crystal, space group, case, functional, remark, result, experiment
trigonal ScLaAl2Si2, "P-3m1, trigonal", -, LAK, -, E_form -0.54 eV/atom, -
CaAg4P2, Cmmm, at 10 GPa, rev-vdW-DF2, -, calculated E_gap 0.00 eV, -
Pb3CdSnS5, R3m, +1% uniaxial strain along [0001], r²SCAN, -, strain energy 0.468 meV atom⁻¹; uniaxial stress σ (positive in tension) 0.611 GPa, -
C2H2O4, P21/c, at 2 GPa, MACE-MPA-0+D3(BJ) (machine-learned potential), doubtful: it relaxed to a cell whose proportions differ from the given one's by over 8%, average volume per atom 9.6 Å3/atom, "C2H2O4 (P21/c) at ambient pressure: volume = 9.65 Å³/atom (192 K, diffraction)"